Crystal & Symmetry & Case & Method & Result & experimental value \\
\hline
NiCo$_4$Si$_{10}$ & C2/m, no. 12 & -1.2% uniaxial strain along [010] & r²SCAN & average DOS within approximately ±0.4 eV of the Fermi level 0.260 states/eV per atom; total energy per atom referenced to zero strain 1.304 meV per atom; tension-positive uniaxial stress -2.747 GPa & - \\
Sc$_2$CO & R$\bar{3}$m, no. 166 & - & r²SCAN & computed energy band gap 0.00 eV & - \\
Ni$_3$Y & Pm$\bar{3}$m, no. 221 & - & r²SCAN & V/N 14.0 Å3/atom & Ni3Y (R-3m): volume = 14.57 Å³/atom (diffraction) \\
Sb$_2$PCl & P3m1, no. 156 & at 6 GPa & PET-OMat-S (machine-learned potential) & V/N 23.2 Å3/atom & - \\